Computed values

Within DFT-r2SCAN, intermetallic WBe<sub>2</sub> (#227) is found to have a calculated density of 10.76 g/cm^3, an E<sub>hull</sub> (compound itself excluded from the hull) of -101 meV/atom, an energy of cohesion of 5.51 eV per atom and an electronic DOS g(E<sub>F</sub>) of 0.10 per eV per atom. In the lab, WBe2 (P63/mmc) shows a density of 10.744 g/cm³ (X-ray density).

Within r²SCAN+rVV10, the potassium tantalum fluoride KTaF<sub>6</sub> (#132) is found to have a calculated density of 4.28 g/cm^3, an E<sub>hull</sub> (compound itself excluded from the hull) of -31 meV/atom and an energy of cohesion of 5.35 eV per atom.

the platinum aluminum silicide Pt<sub>3</sub>Al<sub>5</sub>Si (#129) was studied in DFT-r2SCAN, where its smallest principal plasma frequency ħω_p equals 5.82 eV, its ratio of the second-largest to the largest principal plasma energy equals 1 and its ⟨ε<sub>2</sub>^inter⟩ (λ = 800–2500 nm) equals 28.2.

α2-AlTi<sub>3</sub> was studied in PBEsol with the coupling to phonons, where its Sommerfeld coefficient equals 5.46 mJ/(mol K²).

Within r²SCAN+rVV10, B<sub>8</sub>Nb<sub>5</sub>S<sub>2</sub> (#164) is found to have a mean atomic volume of 11 Å3/atom.

cubic Laves phase W<sub>2</sub>Zr was studied in DFT-r2SCAN, where its magnetic moment equals 0.0 μ_B/atom.

CsF<sub>6</sub>GaKLi (#216) was studied in DFT-r2SCAN, where its electronic dielectric constant equals 2.22, its min ω<sub>opt</sub>(Γ) equals 101 cm-1, its maximum zone-center phonon frequency with LO-TO splitting equals 493 cm-1 and its mean polar phonon frequency equals 118 cm-1.

Within r²SCAN+U+rVV10, the rubidium manganese vanadium bromide Rb<sub>2</sub>MnVBr<sub>6</sub> (#14) is found to have a magnetic moment of 0.8 μ_B/atom.

Within DFT-r2SCAN, intermetallic Pt<sub>2</sub>Ga<sub>3</sub> (#164) is found to have a magnetic moment of 0.0 μ_B/atom.

the magnesium beryllium chloride MgBeCl<sub>4</sub> (#112) was studied in time-dependent LDA, where its main peak position of the TDDFT energy-loss function equals 20.3 eV.

Within DFT-r2SCAN, Rh2AlSi2 (P-3m1) is found to have a mean atomic volume of 14 Å3/atom.

Within r²SCAN+rVV10, InGa2AlSb4 (Pmn21) is found to have an E<sub>f</sub> of -0.2 eV per atom.

Within DFT-r2SCAN, D03 Cu<sub>3</sub>Sn is found to have a mean atomic volume of 14 Å3/atom. Measurements on Cu3Sn (Cmcm) find a volume of 14.29 Å³/atom (293 K, diffraction).

Within strained cells' stresses (r²SCAN+rVV10), SSeZr (#156) (temperature: 300, bands: hse06, carriers: electrons, doping: 19) is found to have a P-wave modulus (AMSET input) of 68 GPa.

Within DFT-r2SCAN, intermetallic TiCoRhBe (#216) is found to have a calculated density of 7.72 g/cm^3, an E<sub>hull</sub> (compound itself excluded from the hull) of 30 meV/atom, an energy of cohesion of 5.24 eV per atom and an electronic DOS g(E<sub>F</sub>) of 0.09 per eV per atom.

BaZn3V2O8(OH)2 (R-3m) was studied in DFT-r2SCAN, where its calculated density equals 4.65 g/cm^3, its E<sub>hull</sub> (compound itself excluded from the hull) equals -15 meV/atom and its energy of cohesion equals 4.90 eV per atom.

Within the learned potential PET-MAD, at its own relaxed structure and not DFT's, the gold tin selenide AuSnSe (#198) is found to have a volume after relaxation with a machine-learning potential only of 23.68 Å3/atom, a formation energy of the structure optimised solely with a machine-learnt potential of -0.284 eV per atom and an energy above the convex hull after relaxation with a machine-learned potential alone of 19 meV/atom.

Within r²SCAN with spin-orbit coupling, CdGeP<sub>2</sub> chalcopyrite is found to have a VB-edge spin splitting Δ<sub>v</sub> from r2SCAN of 0.000 meV, a Rashba spin-orbit coupling strength at the top of the valence band in r2SCAN of 0.04 eV Å, a conduction-band-edge spin splitting calculated with r²SCAN of 0.000 meV, a Rashba coupling strength α<sub>R</sub> at the bottom of the conduction band in r2SCAN of 0.03 eV Å and a valence-band-edge valley splitting calculated with r²SCAN of 0.000 meV.

the radium lead phosphide RaPb<sub>2</sub>P<sub>2</sub> (#166) was studied in DFT-r2SCAN, where its magnetic moment equals 0.0 μ_B/atom.

intermetallic Zr<sub>6</sub>OsPb<sub>2</sub> (#189) was studied in r²SCAN with the coupling to phonons, where its electronic heat capacity coefficient γ<sub>el</sub> (r2SCAN functional) equals 51.96 mJ/(mol K²).

Within DFT-r2SCAN, intermetallic La<sub>2</sub>Th (#186) is found to have a calculated band gap of 0.0 eV.

the cesium lithium niobium sulfide Cs<sub>2</sub>LiNbS<sub>4</sub> (#2) was studied in r²SCAN+rVV10, where its calculated density equals 3.37 g/cm^3, its E<sub>hull</sub> (compound itself excluded from the hull) equals -10 meV/atom and its energy of cohesion equals 4.26 eV per atom.

Within DFT-r2SCAN, LiCuThI6 (P3) is found to have a m<sub>h</sub>* along the heaviest direction of 22.36 m₀, a DOS effective mass m<sub>d</sub>* for holes of 4.22 m₀, an energy separation between the highest and second-highest valence bands at the VBM k-point of 0.01 eV, a minimum energy spacing between the highest and second-highest valence bands near the band edge of 0.00 eV and an avg. intralayer hole eff. mass of 1.44 m₀.

the cesium tungsten oxide CsW<sub>3</sub>O<sub>9</sub> (#191) was studied in r²SCAN+rVV10, where its E<sub>f</sub> equals -2.4 eV per atom.

BrCu-IV was studied in optB86b-vdW, where its mean atomic volume equals 22 Å3/atom. As measured, BrCu (F-43m) has a volume of 23.03 Å³/atom (diffraction).

Within r²SCAN with spin-orbit coupling, CH<sub>3</sub>NH<sub>3</sub>SnI<sub>3</sub> (#6) is found to have a Rashba coupling strength α<sub>R</sub> at the bottom of the conduction band in r2SCAN of 1.69 eV Å, a Rashba spin-orbit coupling strength at the top of the valence band in r2SCAN of 0.94 eV Å and a valence-band-edge valley splitting calculated with r²SCAN of 0.000 meV.

Ac<sub>2</sub>BiO<sub>2</sub>Sb (#115) was studied in r²SCAN+rVV10, where its mean atomic volume equals 27 Å3/atom.

K4CaBi2 (R-3m) was studied in r²SCAN, of the electrons alone, where its Δn equals 0.006 and its index of refraction equals 2.883.

Within DFT-r2SCAN, CdLiPS<sub>3</sub> (#9) is found to have a calculated band gap of 2.4 eV.

BNTe (#150) was studied in r²SCAN with independent particles and r²SCAN's gap, where its ion-clamped dielectric constant within the independent-particle approximation (IPA) equals 17.02 and its polarization anisotropy of the absorption onset equals 0.31 eV.

Within r²SCAN+rVV10, the tantalum oxide Ta<sub>7</sub>O<sub>15</sub> (#119) is found to have a spectral width of the transparent region above the lowest plasmon frequency of 1.39 eV, a width of the photon-energy interval showing hyperbolic behaviour of 1.46 eV, a chroma C* of 53, a perceptual lightness L* of 69, a CIELAB red–green component of 9 and a b* value of 53.

Within DFT-HSE06, the rubidium tin phosphide RbSnP (#186) is found to have a calculated minimum direct band gap of 1.30 eV.